Simulation summary

formula	space group	case	expt.	functional	remark	result
GaFeCo₂	Fm3̄m	-	a = 5.751 Å (powder X-ray diffraction)	DFT (PBEsol)	-	ρ_calc 9.034 g/cm^3; mean NN distance 2.440 Å; a 5.636 Å; average distance from the Fe site to its 8 nearest neighbors 2.440 Å
NbTiGeSi₃	C2	-	-	WC	-	theoretical VBM–CBM gap 0.00 eV
Ir₄TaTi	F4̄3m	-	-	MACE-MPA-0 (machine-learned potential)	-	formation energy from the elements -0.32 eV per atom
ordered Hf₀.₂₅Zr₀.₇₅Se₂	P4̄3m	at 0.5 GPa	-	DFT-LDA	-	theoretical minimum direct energy gap 0.358 eV
LiB	P63/mmc	-	-	DFT (r2SCAN)	-	density of electronic states g(E) within roughly 0.2 eV on either side of the Fermi level 0.142 states/eV per atom
Zr3C2	P63/mmc	-	-	AM05	-	theoretical VBM–CBM gap 0.00 eV
WC-type MoP	-	-	-	LAK	-	density of electronic states g(E) within roughly 0.2 eV on either side of the Fermi level 0.373 states/eV per atom; mean Fermi velocity ⟨v_F⟩ 6.305 10⁵ m/s
Co₂IrTiSi₄	Pm	-	-	SCAN	-	density of electronic states g(E) within roughly 0.2 eV on either side of the Fermi level 0.656 states/eV per atom
Ga₄In₄S₃Se₅	P3m1	+6.75% shear strain between [1-100] and [0001]	-	PBE+D3	doubtful: the cell's symmetry or starting geometry may have kept it from a lower structure	electron effective mass 0.13 mₑ
ZnCdSSe	Pmm2	+2% biaxial strain in the (010) plane, other dimensions held	-	DFT (PBE)	without LO-TO splitting	highest phonon wavenumber at q = 0 (without LO–TO splitting) 241 cm⁻¹
WTa3O8	Pmmm	+1.6% uniaxial strain along [100], other dimensions held	-	DFT (PBE)	-	theoretical VBM–CBM gap 0.00 eV
SnCdF4	R-3m	-	-	DFT (PBE)	-	volume 15.3 Å³ per atom
LaTiO3	P-3m1	at 10 GPa	-	DFT (PBE)	-	ΔV/V -7.487 %
MgPbCs₂Br₆	Pmm2	-	-	DFT-LDA	-	formation energy from the elements -1.70 eV per atom
CrWN2	Pmm2	-	-	DFT (PBE)	doubtful	maximum distance from N to its first-shell neighbors 2.145 Å
In₂Ga₃PAs₄	R3m	-	-	DFT (PBE)	-	formation energy from the elements -0.27 eV per atom